First-principles data

We ran LDA on zirconium(III) nitride in P63/mmc, hexagonal and found that its N(E) within ~0.2 eV of E_F is 0.257 states/eV per atom. We ran rev-vdW-DF2 on the point defect Sn_In (site 1 of 3) in In3GaSe4 in Pm, monoclinic (16.7% Sn) and found that its calculated HOMO-LUMO gap is 0.000 eV. We ran PBE+D3(BJ) on an ultrathin sheet of tantalum(IV) selenide in P63/mmc, hexagonal (1 layer) and found that its N(E) within ~0.2 eV of E_F is 0.805 states/eV per atom. When the (010) surface of YCoC2 in Amm2 (4.5 Å film) is calculated with PBE, the nearest-neighbor distance averaged over all atoms is 1.761 Å, the slab thickness d between the centres of the outermost atoms is 3.241 Å and the minimum atomic pair distance r_min is 1.359 Å. We ran PBE+D3(BJ) on a neutral Ba vacancy in cubic BaSnO3 in Pm-3m (35-atom cell, from the pure elements) (remark: doubtful: it includes the strain energy of another functional's geometry) and found that its E_form is 9.65 eV. When Ta2WCN2 in Pm, monoclinic is calculated with r2SCAN, the cell volume per atom is 11.4 Å³ per atom. We ran PBE on an ultrathin sheet of Ge2SSe and found that its conduction band minimum below the vacuum level is 3.24 eV. When the point defect Bi_Sn in SrGaSnH in P3m1, trigonal (1 in 9) is calculated with PBE (remark: doubtful), the total spin moment per cell is 0.366 μ_B and the largest local magnetic moment (spin contribution) is 0.005 μ_B. When the (010) surface of SnSiO4 in Cmmm (6.4 Å film) is calculated with PW91, the E_vac − E_VBM is 7.43 eV. We ran LDA on the point defect In_Ge (5-fold site) in LaIrGe3 in I4mm, tetragonal (1 in 15) and found that its N(E) within ~0.4 eV of E_F is 0.337 states/eV per atom. We ran WC on Cd2SeS in P-4m2, tetragonal and found that its cell volume per atom is 26.1 Å³ per atom. Experiment gives GaTe0.5Se0.5 (alloy, monoclinic, C2/m) a band gap of 1.8 eV (nanostructure, photoluminescence). We ran revPBE+D3(BJ) on a sheet of Ga2TeSe in R3m (2 layers) and found that its calculated band gap E_g is 0.98 eV. We ran PBE+D3 on a (010)-oriented surface of lanthanum orthoborate in Pnma, orthorhombic (7.6 Å film) and found that its conduction band minimum below the vacuum level is 2.48 eV. We ran PBEsol on the point defect Bi_Sn in BaSnZr2O6 in Pmm2, orthorhombic (1 in 4) and found that its total spin moment per cell is 1 μ_B and its largest local magnetic moment (spin contribution) is 0.145 μ_B. We ran SevenNet-0 (machine-learned potential) on a (11-20)-oriented surface of AuAg in R-3m, rhombohedral (7.3 Å film) and found that its E_surf is 0.88 J m-2. We ran SCAN on a (001)-oriented surface of rock-salt baria in Fm-3m, cubic (5.5 Å film) (remark: doubtful: it includes the strain energy of another functional's geometry) and found that its E_surf is 0.34 J m-2.